Calculated properties

formula; symmetry; case; method; remark; result; experimental value
MnBi2Se2Te2; R3m; +1% biaxial strain parallel to (0001); LDA; -; maximum spin magnetic moment on a single atom 4.642 μB; -
rhombohedral KNbO3; R3m; initial symmetry: Cc (No. 9); GGA-PBE; -; atomic volume 13.4 Å3/atom; KNbO3 (P4mm): volume = 12.98 Å³/atom (diffraction)
Fe3Co3Mg2C2; P4mm; under uniaxial strain of +1% in the [110] direction, other dimensions fixed; LDA; -; magnetic moment 0.49 Bohr magnetons per atom; -
Ta2Nb4C3; Cm; -; LDA; -; electronic density of states near the Fermi level (within about 0.2 eV) 0.340 states/eV per atom; -
InGaP2; Cm; -; PBE0@PBE; -; theoretical direct gap Eg,dir 2.149 eV; Ga0.5In0.5P (alloy, F-43m): band gap = 1.9 eV (298 K, direct, random alloy (disordered Ga/In))
Ga2SeS; P-6m2; -1.5% biaxial strain parallel to (0001); LDA; without LO-TO splitting; highest optical phonon frequency at Γ 363 cm-1; unstrained GaSe0.5S0.5 (alloy, layered hexagonal, P63/mmc): highest zone-centre phonon = 340 cm⁻¹ (Raman spectroscopy)
KNi3F7; Imma; -; r²SCAN; -; magnetic moment 0.00 Bohr magnetons per atom; -
LaPd2Ge2; I4/mmm; -; r²SCAN; -; electronic density of states near the Fermi level (within about 0.2 eV) 0.513 states/eV per atom; -
RbYCr2O6; P4/mmm; uniaxial strain ∥ [100]: -2.4%; GGA-PBE; -; "density of states at the Fermi energy 0.409 states/eV per atom; near-EF spin polarization 100 %; maximum spin magnetic moment on a single atom 1.606 μB; energy relative to the unstrained structure 4.194 meV/atom; uniaxial normal stress (compression negative) -4.799 GPa"; -
SrFeO2; P4/mmm; -; WC; -; atomic volume 13.0 Å3/atom; volume = 13.84 Å³/atom (diffraction)
MgCd3Sn4O8; P3m1; on the lattice of MgCd3Zn4O8; GGA-PBEsol; -; "average nearest-neighbor distance 2.021 angstrom; mean bond length between the Sn site and its 4 nearest neighbours 2.097 angstrom"; -
ScRu; Pm-3m; using the ScPt cell parameters; RPBE; -; "elastic stiffness c44 29.01 GPa; Poisson's ratio (Hill) 0.317; aggregate compressional wave velocity VP 4.660 km/s; vt (polycrystal) 2.411 km/s; Debye temperature derived from elastic moduli 304.3 K"; -
Cd3In2; P-3m1; -; GGA-PBE; -; atomic volume 26.8 Å3/atom; -
GaAl2B3N6; Cm; under uniaxial strain of +3% in the [100] direction, other dimensions fixed; HSE06@PBE; -; theoretical bandgap energy 5.31 eV; -
HfNbSiGe; Pmmm; -; rSCAN; -; electronic density of states near the Fermi level (within about 0.2 eV) 0.467 states/eV per atom; -
K2TaNbS6; P4/m; at 6 GPa; RPBE+SOC; -; electronic density of states near the Fermi level (within about 0.2 eV) 0.246 states/eV per atom; -
SnSi3O8; P3m1; -; GGA-PBEsol; -; CBM effective mass 0.77 m0; -
Mg3CdZn2Se6; P3m1; -; GGA-PBE; -; "reciprocal of the direction-averaged inverse hole effective mass 0.452 m0; Hill-averaged shear modulus GH 18.17 GPa; Hill Young's modulus EH 48.40 GPa; elastic stiffness c11 76.81 GPa; elastic stiffness c12 35.18 GPa"; -
rocksalt RbCl; -; +1.5% biaxial strain parallel to (001); GGA-PBEsol; -; "density 2.793 g cm⁻³; average nearest-neighbor distance 3.259 angstrom; shortest center-to-vertex distance in the Rb coordination polyhedron 3.259 angstrom; largest Rb–ligand distance in the first coordination shell 3.321 angstrom; perpendicular strain ε⊥ along the (001) normal -0.406 %"; unstrained RbCl (cubic, Fm-3m): density = 2800 kg/m³ (298 K)
TiS; R-3m; -; PW91; doubtful: it includes the strain energy of another functional's geometry; formation enthalpy -1.38 eV/atom; TiS (P63/mmc): formation enthalpy = -65 kcal/mol (298 K)
SnScAlO4; R3m; at 4 GPa; MACE-MPA-0 (machine-learned potential); -; atomic volume 12.2 Å3/atom; -
face-centered cubic Ir; -; at 20 GPa; PET-OMAD-S (machine-learned potential); -; atomic volume 13.4 Å3/atom; Ir (Fm-3m) at ambient pressure: volume = 14.15 Å³/atom (diffraction)
Nb2WCrN4; Amm2; (001) biaxial strain, ε∥ = +2%, ε⊥ = 0; GGA-PBE; -; magnetic moment 0.22 Bohr magnetons per atom; -
ScBN2; Cm; using the AlBN2 cell parameters; PBE+D3(BJ); -; electronic density of states near the Fermi level (within about 0.4 eV) 0.194 states/eV per atom; -
hcp Ru; -; +2% biaxial strain parallel to (0001); GFN1-xTB (tight binding); -; atomic volume 14.5 Å3/atom; unstrained Ru (P63/mmc): volume = 13.55 Å³/atom (diffraction)
cubic BaZrO3; Pm-3m; -1.5% biaxial strain parallel to (001); CHGNet 0.3.0 (machine-learned potential); -; atomic volume 15.1 Å3/atom; unstrained BaZrO3 (Pm-3m): volume = 14.73 Å³/atom (diffraction)
MgGeO2; P4/nmm; -; LDA; -; atomic volume 14.7 Å3/atom; -
Si2P2O; Cmc2_1; +1% biaxial strain parallel to (001); TPSS; -; reciprocal of the direction-averaged inverse hole effective mass 0.933 m0; -
BiAs3Se2Te4; Imm2; -; GGA-PBE; -; electronic density of states near the Fermi level (within about 0.2 eV) 0.560 states/eV per atom; -
CdHgS2; P3m1; +2% uniaxial strain along [11-20], other dimensions held; GGA-PBEsol; doubtful: the gap is so narrow that the bands may be crossed or inverted; theoretical direct gap Eg,dir 0.026 eV; -
ZrVN2; P-6m2; at 7.5 GPa; WC; -; "electronic density of states near the Fermi level (within about 0.2 eV) 0.467 states/eV per atom; mean magnitude of the group velocity on the Fermi surface 3.175 10⁵ m/s"; -
Ni6GaBi; Pmm2; +3% biaxial strain parallel to (010); GGA-PBE; -; "energy relative to the unstrained structure 15.48 meV/atom; average in-plane stress (tensile positive) 6.596 GPa"; -